First-principles data

At the HSE06 level, triclinic Sn<sub>2</sub>Pb<sub>3</sub>MgTe<sub>6</sub> [P-1, #2] shows a calculated widest band gap in the vicinity of the Fermi level of 0.894 eV and a calculated energy gap between occupied and unoccupied states of 0.894 eV.
At the r2SCAN level, P incorporated on the N sublattice (P<sub>N</sub>) in cubic Ta<sub>2</sub>ZnN<sub>4</sub> [Fd-3m, #227] (1 in 32) shows a calculated widest band gap in the vicinity of the Fermi level of 0.758 eV and a calculated energy gap between occupied and unoccupied states of 0.758 eV.
At the HSE06 level, Co incorporated on the Ga sublattice (Co<sub>Ga</sub>) (site 2 of 2) in β-Ga<sub>2</sub>Se<sub>3</sub> (1 in 12) shows a calculated widest band gap in the vicinity of the Fermi level of 1.686 eV, a calculated energy gap between occupied and unoccupied states of 0.367 eV, a M<sub>tot</sub> per cell of 2 μ_B and a maximum spin magnetic moment on a single atom of 2.453 μ_B. Experimentally, undoped Ga2Se3 (Cc) has a band gap of 2.28 eV (optical absorption edge).
At the DD-RSH-CAM level, tetragonal VFeO<sub>4</sub> [I-4m2, #119] shows a calculated widest band gap in the vicinity of the Fermi level of 5.562 eV, a calculated energy gap between occupied and unoccupied states of 5.562 eV and a maximum spin magnetic moment on a single atom of 4.209 μ_B. As measured, VFeO4 (P-1) has an ordered moment of 4.51 μB (for Fe, the largest of three sites, along the ellipse's major axis, at 2 K, by neutron diffraction). As measured, VFeO4 (phase I, P-1) has a band gap of 2.1 eV.
At the HISS level, Na incorporated on the Rb sublattice (Na<sub>Rb</sub>) in orthorhombic KRbS [Pnma, #62] (1 in 8) shows a calculated widest band gap in the vicinity of the Fermi level of 3.652 eV and a calculated energy gap between occupied and unoccupied states of 3.652 eV.
According to RS-DDH, a neutral P vacancy defect (Vac<sub>P</sub>) (site 1 of 4) in monoclinic GaIn<sub>2</sub>P<sub>2</sub>As [Cm, #8] (36-atom cell) (remark: doubtful) has a calculated widest band gap in the vicinity of the Fermi level of 0.460 eV and a M<sub>tot</sub> per cell of 1 μ_B.
At the HSE06 level, Se incorporated on the O sublattice (Se<sub>O</sub>) (site 2 of 4) in mullite-type Al<sub>4</sub>Bi<sub>2</sub>O<sub>9</sub> (1 in 18) (remark: doubtful: this method may have relaxed the cell to another structure than the given one) shows a calculated widest band gap in the vicinity of the Fermi level of 3.502 eV and a calculated energy gap between occupied and unoccupied states of 3.502 eV.
According to HSE06, Te incorporated on the Br sublattice (Te<sub>Br</sub>) (next to 2 Mg and 1 Ni) in monoclinic NiMg<sub>2</sub>Br<sub>6</sub> [C2/m, #12] (1 in 18) has a calculated widest band gap in the vicinity of the Fermi level of 1.507 eV, a calculated energy gap between occupied and unoccupied states of 1.009 eV, a M<sub>tot</sub> per cell of 5 μ_B and a maximum spin magnetic moment on a single atom of 1.616 μ_B.
According to r²SCAN+D3(BJ)-ATM, monoclinic Hg<sub>2</sub>Cd<sub>2</sub>MgTe<sub>5</sub> [Cm, #8] has a calculated widest band gap in the vicinity of the Fermi level of 0.754 eV and a calculated energy gap between occupied and unoccupied states of 0.754 eV.
According to HSE06, a neutral Zn interstitial (Zn<sub>i</sub>) in monoclinic ZnLaF<sub>5</sub> [C2/c, #15] (28-atom cell) has a calculated widest band gap in the vicinity of the Fermi level of 4.451 eV and a calculated energy gap between occupied and unoccupied states of 4.451 eV.
According to HISS, a 2D form of Mo<sub>2</sub>SSe<sub>2</sub>Te has a calculated widest band gap in the vicinity of the Fermi level of 1.908 eV and a calculated energy gap between occupied and unoccupied states of 1.908 eV.
At the HSE06 level, a neutral Se-on-S antisite defect (Se<sub>S</sub>) (site 2 of 4) in monoclinic Zn<sub>2</sub>SSe [Cm, #8] (32-atom cell) shows a calculated widest band gap in the vicinity of the Fermi level of 2.699 eV and a calculated energy gap between occupied and unoccupied states of 2.699 eV.
According to PBEsol, Ta incorporated on the vanadium sublattice (Ta<sub>V</sub>) in orthorhombic V<sub>2</sub>Mg<sub>3</sub>O<sub>8</sub> [Cmce, #64] (1 in 4) has a calculated widest band gap in the vicinity of the Fermi level of 3.425 eV and a calculated energy gap between occupied and unoccupied states of 3.425 eV. Experiment gives undoped V2Mg3O8 (Cmce) an optical gap of 3.85 eV (fundamental absorption boundary, optical absorption).
At the optB88-vdW level, MgSeO4 [I-4] shows a calculated widest band gap in the vicinity of the Fermi level of 4.240 eV and a calculated energy gap between occupied and unoccupied states of 4.240 eV.
At the HSE06 level, a neutral O vacancy defect (Vac<sub>O</sub>) (site 6 of 8) in monoclinic Na<sub>2</sub>Te<sub>3</sub>Mo<sub>3</sub>O<sub>16</sub> [C2, #5] (24-atom cell) (remark: doubtful: the run may have ended in a false, metastable or unconverged electronic or spin state) shows a calculated widest band gap in the vicinity of the Fermi level of 2.330 eV, a calculated energy gap between occupied and unoccupied states of 2.330 eV and a M<sub>tot</sub> per cell of 2 μ_B. As measured, undoped Na2Te3Mo3O16 (C2) has a band gap of 2.95 eV.
According to HSE06, O incorporated on the N sublattice (O<sub>N</sub>) (site 4 of 4) in orthorhombic Sc<sub>6</sub>YN<sub>7</sub> [Immm, #71] (1 in 14) has a calculated widest band gap in the vicinity of the Fermi level of 0.996 eV and a calculated energy gap between occupied and unoccupied states of 0.000 eV.